DFT results

DD-r2SCANH gives arsenic trichloride (space group P21/c) (pressure: 8 GPa) a calculated bandgap energy of 4.20 eV.
HSE06 gives TiWPt2Al4 (space group Pmm2) (-3% equibiaxial strain in (001)) a calculated bandgap energy of 0.00 eV.
r2SCAN predicts that double perovskite La2FeCoO6 (space group R-3) ([0001] axis strained uniaxially by -1.5%) has a calculated bandgap energy of 1.15 eV.
MN15 predicts that tetragonal bismuth oxybromide (space group P4/nmm) (-4.5% equibiaxial strain in (001)) has a calculated bandgap energy of 5.15 eV. When unstrained BiOBr (P4/nmm) is measured, the band gap is 2.75 eV.
HSE06 predicts that AgCuZnSnTe4 (space group Aem2) has a calculated bandgap energy of 0.21 eV.
HSE06 predicts that V2CrRu9 (space group P4/mmm) has a calculated bandgap energy of 0.00 eV.
HISS predicts that Sn2InTe4 (space group P2/m) has a calculated bandgap energy of 0.00 eV.
HSE06 predicts that VSiC2 (space group P3m1) ([11-20] axis strained uniaxially by +0.5%) has a calculated bandgap energy of 0.00 eV.
r2SCAN predicts that CaV2O6 (space group C2/m) has a calculated bandgap energy of 3.14 eV.
RS-DDH gives monoclinic Nb12WO33 (+0.5% equibiaxial strain in (100)) a calculated bandgap energy of 3.72 eV.
GW (G₀W₀@PBEsol) gives Cs3H2F (space group Cmcm) a calculated bandgap energy of 4.75 eV.
LDA predicts that Ga2STe2 (space group C2/m) ([001]–[010] shear strain: +1.2%) has a calculated bandgap energy of 0.82 eV.
HSE06 gives MnVO4 (space group Pmc21) (remark: doubtful) a calculated bandgap energy of 0.98 eV.
HSE06 predicts that PbGe2Si5 (space group Pmm2) (-1.2% uniaxial strain along [001]) has a calculated bandgap energy of 0.55 eV.
PBEsol predicts that Ti4CoCu8Al3 (space group P4/mmm) (-0.8% equibiaxial strain in (001)) has a calculated bandgap energy of 0.00 eV.
LAK predicts that HfNb3Si2Ge2 (space group Pm) ([001]–[010] shear strain: +1.2%) has a calculated bandgap energy of 0.00 eV.
PBEsol+DMFT predicts that V2Au3Zn (space group P4/mmm) has a calculated bandgap energy of 0.00 eV.
LDA predicts that PdCu (space group R-3m) (pressure: 9 GPa) has a calculated bandgap energy of 0.00 eV. Experiment gives PdCu (Pm-3m) at ambient pressure a band gap of 0 eV (metallic, no gap).
HSE06 gives Cu2HgPbS2Te2 (space group Fmm2) (on the lattice of Cu2HgGeS2Te2) a calculated bandgap energy of 0.00 eV.
CAM-B3LYP predicts that CaCoF5 (space group C2/m) has a calculated bandgap energy of 7.73 eV.
HSE06 gives Na2CaHfTe4 (space group P2/m) (+2% biaxial strain in the (010) plane) a calculated bandgap energy of 0.81 eV.
PBEsol0 predicts that KZnCdBO3Cl2 (space group R3) (pressure: 0.5 GPa) has a calculated bandgap energy of 5.42 eV.
PBEsol gives Ru5Co2 (space group C2/m) (120° spin spiral) a calculated bandgap energy of 0.00 eV.
HSE06 gives HfZrMo4O16 (space group C2/m) a calculated bandgap energy of 4.22 eV.